Computed values

DFT-r2SCAN run on L12 FePt3, fixed VPt3 cell finished: density of states within about 0.2 eV of the Fermi level = 0.741 states/eV per atom, mean Fermi velocity = 4.245 10⁵ m/s, spin polarisation near the Fermi level = -23.59 %, largest spin moment on one atom = 3.522 μB; vs observed: unstrained FePt3 (Cu3Au type, Pm-3m): ordered moment = 3.3 μB (for Fe, atomically ordered, neutron diffraction)
DFT-PBEsol run on TlBi (Pm-3m, cubic) finished: density of states within about 0.2 eV of the Fermi level = 0.554 states/eV per atom, mean Fermi velocity = 11.54 10⁵ m/s
DFT-r2SCAN run on Te (C2/m) (remark: doubtful) finished: density of states within about 0.2 eV of the Fermi level = 0.157 states/eV per atom
DFT-PBE run on titanium (P6/mmm, hexagonal) finished: density of states within about 0.2 eV of the Fermi level = 0.977 states/eV per atom, mean Fermi velocity = 2.208 10⁵ m/s, energy relative to the bcc structure = -116.2 meV/atom
revPBE run on hcp nickel (P6_3/mmc, hexagonal) finished: density of states within about 0.2 eV of the Fermi level = 2.086 states/eV per atom, mean Fermi velocity = 1.924 10⁵ m/s, spin polarisation near the Fermi level = -83.84 %, largest spin moment on one atom = 0.663 μB; vs observed: Ni (Fm-3m): ordered moment = 0.6 μB (for Ni, reduced to saturation at 0 K)
r2SCAN+rVV10 run on cubic perovskite PbMoO3 (Pm-3m) finished: density of states within about 0.2 eV of the Fermi level = 0.400 states/eV per atom
DFT-PBEsol run on NiPd (P-6m2, hexagonal) finished: density of states within about 0.2 eV of the Fermi level = 1.948 states/eV per atom, spin polarisation near the Fermi level = -81.61 %, shear modulus (Hill average) = 63.41 GPa, Young's modulus (Hill average) = 172.5 GPa, elastic constant C11 = 297.2 GPa, elastic constant C12 = 162.3 GPa
DFT-PBE run on TiGa2 (P6/mmm, hexagonal) finished: density of states within about 0.2 eV of the Fermi level = 0.856 states/eV per atom, mean Fermi velocity = 2.639 10⁵ m/s, spin polarisation near the Fermi level = 37.03 %, largest spin moment on one atom = 0.297 μB, Drude plasma energy (in the basal plane) = 3.719 eV, Drude plasma energy (along c) = 4.577 eV